| formula | symmetry | case | functional | remark | result | experiment |
|---|---|---|---|---|---|---|
| AlB3N4 | #187 | - | MACE-MPA-0+D3(BJ) (machine-learned potential) | - | atomic volume 10.6 Å³/atom | - |
| α-Si3N4 | #159 | +1.5% [11-20]/[0001] shear strain | GFN1-xTB (tight binding) | - | theoretical energy gap 5.09 eV | unstrained Si3N4 (P31c): optical gap 5.6 eV (powder, diffuse reflectance edge) |
| GeSi7 | #160 | - | Tersoff (force field) | - | atomic volume 20.3 Å³/atom | - |
| RuNi | #156 | - | PBE | doubtful: it includes the strain energy of another functional's geometry | formation energy per atom 0.13 eV/atom | - |
| γ-CuI | #216 | - | PBEsol | doubtful | static k value 7.7 | static permittivity 6.5 (experimental value quoted from Hanson et al.) |
| Ta3NbO10 | Cm | -0.75% biaxial strain in the (100) plane | PET-OMat-S (machine-learned potential) | - | E_strain 1.770 meV per atom; mean biaxial stress (tension positive) -2.436 GPa | - |
| GaAlN2 | #156 | P3m1 ordering, 33% unlike pairs | PBE | - | atomic volume 11.2 Å³/atom | - |
| V2O3 | #166 | - | LDA | - | atomic volume 17.3 Å³/atom | V2O3 (R-3c): volume 9.91 Å³/atom (diffraction) |
| FeCoB2 | Pmn21 | +1.5% biaxial strain in the (001) plane | PBE | - | atomic volume 8.0 Å³/atom | - |
| BaZrO2 | #160 | - | SevenNet-0 (machine-learned potential) | - | elastic stiffness c44 25.67 GPa; Poisson's ratio (Voigt–Reuss–Hill average) 0.383; longitudinal sound velocity v_l (polycrystalline) 4.716 km s⁻¹; transverse acoustic velocity v_T in polycrystalline form 2.054 km s⁻¹; θ_D^el 250.2 K | - |
| NiBiSbTe4 | - | 2D sheet | PBE | - | largest local spin magnetic moment μ_spin 0.873 μB | - |
| MoCo2 | #194 | - | PET-OMat-S (machine-learned potential) | without LO-TO splitting | maximum zone-center phonon frequency (no LO-TO splitting) 391 cm^-1 | - |